Calculated properties

FeSi-type CoSi by the RPA on the bulk modulus (on r2SCAN's orbitals) -> bulk modulus by the RPA 231 GPa [experiment: bulk modulus 207 GPa]